First-principles data

Zn4Cd4S5Te3 (P3m1), Zn_Te[0] (next to 3 Cd and 1 Zn), 48 atoms per supercell, pure elements as reference by r2SCAN+SOC (remark: doubtful: it includes the strain energy of another functional's geometry) => E_form 2.20 eV
Ta3Sn (Pm-3n) by r²SCAN => cell volume per atom 18.5 Å3/atom; vs experimental value: volume 18.36 Å³/atom (diffraction)
Cd3Se2Te (P31m), Sb substituting for Cd (next to 4 Se), 1 in 18 by PBEsol+SOC (remark: doubtful: the moment doesn't fit the electron count, so bands are partly filled on this k-mesh) => total magnetization of the cell 0.737 μ_B, largest atomic spin magnetic moment 0.206 μ_B, maximum absolute m_orb over all atomic sites 0.001 μ_B
Zr-Zn-Ga compound Zr4ZnGa (P4/mcc), Zn_Zr[0], supercell size: 24 atoms by HSE (remark: doubtful: the average over energy may be far from the value at the Fermi level itself, and can even change the other way) => near-Fermi-level density of states (DOS, window half-width ≈ 0.4 eV) 0.788 states/eV per atom
Mn2Fe5Co (R3m), (11-20) surface, 6.0 Å film by GGA-PBEsol (remark: doubtful) => mean nearest-neighbor separation 2.363 Å, film thickness (nucleus to nucleus) 5.078 Å, shortest interatomic contact 2.331 Å
Ti-Co compound Ti2Co7, slab model of the (001) surface, thickness t ≈ 12 Å by r²SCAN (remark: doubtful) => workfunction 4.71 eV
ordered Sn0.125Ge0.125Si0.75 (P3m1), As_Ge, substitution level 1/4 by r²SCAN => cell length a 3.955 Å, cell parameter along the c axis 13.04 Å, ⟨d_NN⟩ (dopant site, 4-fold coordination) 2.458 Å, ΔV/V (per-atom volumes) 0.017 %
Pd-Ni-Cu compound Pd3NiCu2 (P4/mmm), (110) slab, 6.2 Å thick film by HSE => near-Fermi-level density of states (DOS, window half-width ≈ 0.2 eV) 0.195 states/eV per atom, spin polarization P close to the Fermi level -6.51 %, largest atomic spin magnetic moment 1.541 μ_B
Ca-Y-Ag compound Ca2YAg (P4mm), (110) slab, 12.9 Å thick film by r2SCAN+SOC (remark: doubtful: it includes the strain energy of another functional's geometry) => specific surface energy 0.67 J/m^2
hafnium tin sulfide HfSnS4 (C2/c), two-dimensional crystal, 2-layer-thick film by r2SCAN+rVV10 => electron affinity 5.65 eV
CsVO3 (Pbcm) by HSEsol => calculated band-gap energy 4.58 eV; vs experimental value: optical gap 3.4 eV (absorption edge, approximate)
strontium copper bismuth selenide SrCuBiSe3 (P21/m), (010) slab, 8.2 Å thick film by r²SCAN => specific surface energy 0.48 J/m^2